Calculated properties

[DFT-r2SCAN] vanadium tetrafluoride, Sb substituting for vanadium (Sb(V)) in a sheet, 1 in 4: net spin moment of the cell = 4 μB, largest spin moment on one atom = 1.302 μB
[DFT-PBEsol] gallium(II) sulfide, 2D form: lattice constant a = 3.562 Å, height between the outermost atoms = 4.614 Å
[DFT-PBE] β-gallium oxide (100), 12.1 Å film: surface energy = 0.47 J/m²
[optB88-vdW] hcp Ru [P63/mmc], (10-10) surface, 7.0 Å film: work function = 5.19 eV [experimental value: work function = 4.6 eV (single crystal, (10-10) face, recommended from several methods)]
[DFT-PBE] AlN₃Sc₂ [C2/m, #12]: hole mass (harmonic mean over directions) = 0.425 m_e, shear modulus (Hill average) = 145.7 GPa, Young's modulus (Hill average) = 354.8 GPa, highest zone-centre vibration of the computed cell = 668.0 cm⁻¹
[DFT-PBE] MnPt3, (111) film, about 9 Å thick, with Nb for the outermost Mn: calculated band gap = 0.00 eV
[DFT-PBEsol] germanium-IV: volume = 21.0 Å³ per atom [experimental value: Ge (Fd-3m): volume = 22.64 Å³/atom (298 K, diffraction)]
[DFT-PBE] CMoNNb [P3m1, #156] (remark: without LO-TO splitting): highest zone-center phonon frequency = 638 cm⁻¹
[DFT-PBE] CsRbCaZnBr6 [F-43m]: bulk modulus = 23 GPa
[LAK] δ-tungsten mononitride [P-6m2, #187], Mo substituting for W (Mo(W)), 25% Mo: density of states within about 0.4 eV of the Fermi level = 0.490 states/eV per atom
[DFT-PBEsol] ordered W₀.₅Mo₀.₅B₂ [R3m, #160]: density of states within about 0.4 eV of the Fermi level = 0.278 states/eV per atom
[DFT-HSE06] cubic barium titanate: calculated band gap = 3.26 eV [experimental value: band gap = 3.41 eV (thermal gap from high-temperature equilibrium conductivity (above 600 C), conductivity minimum vs PO2)]